Task: estimate the r2SCAN+rVV10 result for Cs2PbSn2Te4 in C2/m.
Answer: mean atomic volume 39.2 Å³ per atom

When AlAs (F-43m) is measured, the volume is 22.67 Å³/atom (diffraction).
Task: estimate the LDA result for wurtzite aluminum arsenide.
Answer: mean atomic volume 22.4 Å³ per atom

Task: estimate the r²SCAN result for tetragonal Ti2Al3 in P4/m.
Answer: mean atomic volume 15.9 Å³ per atom

Q: What does rVV10 give for W2SnS5Te in Cm?
A: The mean atomic volume is 22.6 Å³ per atom.

Q: What does SOGGA11 give for cubic Co2SiGe3 in Pn-3m?
A: The mean atomic volume is 14.9 Å³ per atom.

Q: What does PBEsol give for trigonal B4P3As in P3m1?
A: The mean atomic volume is 12.1 Å³ per atom.

Task: estimate the LDA result for MgInSiN3 in Cc.
Answer: mean atomic volume 11.9 Å³ per atom

Q: What does r²SCAN give for hexagonal ScTaN2 in P6_3/mmc?
A: The mean atomic volume is 10.8 Å³ per atom.

Q: What does PET-OMat-S (machine-learned potential) give for orthorhombic Ti3VIn2 in Amm2?
A: The mean atomic volume is 18.1 Å³ per atom.

Task: estimate the SevenNet-l3i5 (machine-learned potential) result for monoclinic V7CrC4O4 in Cm.
Answer: mean atomic volume 9.9 Å³ per atom

Task: estimate the r²SCAN result for Pt8Zn3 in C2/m.
Answer: mean atomic volume 14.9 Å³ per atom

Task: estimate the PET-OMat-S (machine-learned potential) result for CsBiSTe in R3m.
Answer: mean atomic volume 36.5 Å³ per atom